DFT results

Calculations on CoAgO₂ (P4/mmm) with GGA-PBE (remark: not the ground state) yield an average volume per atom of 11.5 Å³ per atom.
Calculations on hexagonal La₂O₂S (under biaxial strain of +2.4% in the (112̄0) plane, other dimensions fixed) with optB88-vdW (remark: doubtful: the differences between the cells may be largely numerical noise or rounding; without LO-TO splitting) yield a top zone-centre optical mode of 394 cm^-1.
Calculations on HfCaRb₂Se₄ (C2/m) (+3.6% uniaxial strain parallel to [100]) with GGA-PBEsol yield a calculated direct gap Eg,dir of 0.868 eV.
With rev-vdW-DF2, we obtain for ordered Si₀.₅Ge₂.₅C (P3m1) an E_form of 0.51 eV per atom.
Calculations on ScYTi₂O₆ (P3m1) with GGA-PBE yield a mass density of 4.739 g/cm^3, an avg. NN distance rNN of 2.110 Å, a length of lattice vector a of 3.418 Å, a cell length c of 11.28 Å and an average of the 7 shortest interatomic distances from the Ti site of 2.215 Å.
Calculations on ordered Ge₀.₁Si₀.₉ (R3m) (-0.75% equibiaxial strain in (0001)) with GGA-PBE yield an average volume per atom of 20.5 Å³ per atom.
With PET-OMat-S (machine-learned potential), we obtain for SnGe2Si3N8 (Pm) (+2% uniaxial strain along [001]) a strain energy Es of 3.355 meV atom⁻¹ and an axial stress under uniaxial loading (tensile positive) of 4.409 GPa.
Calculations on cyclododecasulfur (S) with rev-vdW-DF2 yield a structural energy difference relative to the R3̄ form of -18.18 meV atom⁻¹.
Calculations on ordered Sn₀.₅Si₂.₅Ge₂C (Pm) with LAK yield a calculated E_gap of 0.00 eV.
When Ni2LuB2C (I4/mmm) at ambient pressure is measured, the band gap is 0 eV (a metal, no gap). With r²SCAN, we obtain for Ni₂LuB₂C (I4/mmm) (pressurized to 6 GPa) a calculated E_gap of 0.00 eV.
Calculations on Mo₂P (I4₁/amd) with PET-OMat-S (machine-learned potential) (remark: without LO-TO splitting) yield a top zone-centre optical mode of 364 cm^-1.
With MACE-MPA-0 (machine-learned potential), we obtain for ordered SrHf₀.₅Ti₀.₅O₃ (I4/m) an average volume per atom of 13.1 Å³ per atom.
With GGA-PBE, we obtain for Pb₂Li₇ (Cmmm) a density of electronic states g(E) within roughly 0.4 eV on either side of the Fermi level of 0.204 states/eV per atom, a Hill shear modulus of 20.13 GPa, an E_Hill of 47.26 GPa, a VRH Poisson's ratio of 0.174, an aggregate compressional wave velocity VP of 3.342 km/s and a transverse acoustic velocity vT in polycrystalline form of 2.100 km/s.
Calculations on PbSi₅Ge₄C₂ (Cm) (+1.5% equibiaxial strain in (001)) with SCAN yield a density of electronic states g(E) within roughly 0.4 eV on either side of the Fermi level of 0.093 states/eV per atom.
With GGA-PBEsol, we obtain for Ti3TlC (Pm-3m) (remark: without LO-TO splitting) a top zone-centre optical mode of 657 cm^-1.
Calculations on ZrS₂ (Pa3̄) with GGA-PBEsol yield an average volume per atom of 20.6 Å³ per atom.